1. BaCaZr2O6 [Cmmm]: SevenNet-0 (machine-learned potential) energy relative to the P4/mmm (form 1) structure -24.33 meV/atom
2. AgFe3B2 [P6422, No. 181]: DFT-PBE lattice constant a 4.982 Å, lattice constant c 8.846 Å
3. filled skutterudite Fe4LaSb12: DFT-PBE volume 22.9 Å³ per atom
4. PtGeSb2Te5 [P3m1, No. 156], +1.5% (0001) biaxial strain: r²SCAN+rVV10 density of states within about 0.2 eV of the Fermi level 0.719 states/eV per atom
5. copper gallium oxide [R3m, No. 160], +0.75% uniaxial strain parallel to [11-20]: MACE-MPA-0 (machine-learned potential) volume 12.6 Å³ per atom; vs measured: unstrained CuGaO2 (R-3m): volume 11.32 Å³/atom (diffraction)
6. Fe3Au3O8 [R32]: PET-OMat-S (machine-learned potential) volume 13.0 Å³ per atom
7. half-Heusler NiTiSi: revPBE electron effective mass 0.93 electron masses
8. calcium orthostannate [Pbam, No. 55], -1.5% uniaxial strain parallel to [001]: WC calculated smallest direct gap 2.761 eV; vs measured: unstrained Ca2SnO4 (Pbam): band gap 5.05 eV
9. t-zirconia, +1% uniaxial strain parallel to [001]: DFT-PBE volume 11.5 Å³ per atom; vs measured: unstrained ZrO2 (P42/nmc): volume 11.13 Å³/atom (diffraction)
10. ZrSi5C3Ge3 [P3m1, No. 156]: DFT-PBEsol density of states within about 0.4 eV of the Fermi level 0.305 states/eV per atom
11. ordered Zr0.5Ti0.5H [Pmmm, No. 47], +2% uniaxial strain parallel to [010]: AM05 density of states within about 0.2 eV of the Fermi level 0.581 states/eV per atom, mean Fermi velocity 2.859 10⁵ m/s, energy relative to the unstrained cell 1.994 meV/atom, uniaxial stress, positive in tension 2.599 GPa
12. ordered CsCl0.6Br0.4 [Cmmm, No. 65]: DFT-PBEsol lattice constant a 5.875 Å, lattice constant b 29.26 Å, lattice constant c 4.147 Å, density 4.335 g/cm³, mean distance to the nearest neighbour 3.559 Å, shortest distance from Cl to its first shell of neighbours 3.512 Å
13. Al3PAsSb [P3m1, No. 156], keeping the Ga3PAsSb lattice: DFT-PBEsol bulk modulus 72 GPa
14. PtPdAsI, 2D form: SCAN (remark: doubtful) work function 4.93 eV
15. SnPb2SeTe2 [Imm2, No. 44]: DFT-r2SCAN longest distance from Sn to its first shell of neighbours 3.185 Å
16. B2 MgTl [Pm-3m], +1.5% biaxial strain in the (001) plane: DFT-PBEsol lowest optical phonon at the zone centre (negative if imaginary) 142.9 cm⁻¹
17. Pb7La3 [Cmmm, No. 65]: PET-MAD-S 1.6 (machine-learned potential) (remark: without LO-TO splitting) highest zone-center phonon 107 cm⁻¹
18. ZrCdMgGeO6 [R3, No. 146]: SevenNet-0 (machine-learned potential) bulk modulus 165 GPa
19. NbTaS2Se2, 2D form: DFT-HSE06 (remark: doubtful: this k-mesh is coarse for a metal) work function 4.98 eV
20. Pb2ZrTiO6 [Imm2]: DFT-r2SCAN formation energy -2.66 eV per atom
21. sodium bismuth sulfide [R-3m, No. 166], -1.6% (0001) biaxial strain: DFT-PBEsol (remark: doubtful) hole mass (harmonic mean over directions) 1.125 m_e
22. sodium oxide [Pn-3m, No. 224]: HSEsol calculated smallest direct gap 1.804 eV
23. NbTaLu2O8 [P2, No. 3]: DFT-HSE06 calculated band gap 5.14 eV
24. NbBiZn2N4 [Pm, No. 6], +1.5% (010) biaxial strain: r²SCAN+rVV10 calculated smallest direct gap 1.333 eV
25. TiZr2NbSi4 [Pmmm]: DFT-PBEsol longest distance from Si to its first shell of neighbours 3.046 Å
26. VWZr2O8 [Cmmm, No. 65]: optB88-vdW density of states within about 0.4 eV of the Fermi level 0.468 states/eV per atom, spin polarisation near the Fermi level 51.49 %, largest spin moment on one atom 2.243 μB
27. Sn2KBr5 [I4/mcm, No. 140]: DFT-r2SCAN calculated smallest direct gap 2.818 eV
28. CuNiIr2 [I4/mmm, No. 139], keeping the Co2NiCu lattice: DFT-PBE density of states within about 0.2 eV of the Fermi level 1.245 states/eV per atom, mean Fermi velocity 3.600 10⁵ m/s, largest spin moment on one atom 0.000 μB, Drude plasma energy (mean over directions) 6.521 eV, Drude plasma energy (in the basal plane) 7.227 eV, Drude plasma energy (along c) 4.805 eV
29. B4N3P [Pmm2, No. 25], [010] axis strained by +3.6%, remaining dimensions unchanged: GFN1-xTB (tight binding) calculated band gap 2.54 eV
30. chromium vanadate [Cmmm, No. 65]: DFT-PBEsol formation energy -2.30 eV per atom
31. GaInPSb [P3m1, No. 156], -1.2% (0001) biaxial strain: PBE+D3(BJ) energy relative to the unstrained cell 3.637 meV/atom, mean in-plane stress, positive in tension -1.644 GPa
32. cubic Laves phase lanthanum dialuminide [Fd-3m, No. 227]: DFT-r2SCAN density of states within about 0.2 eV of the Fermi level 0.582 states/eV per atom, melting point 1627 K; vs measured: melting point 1697 K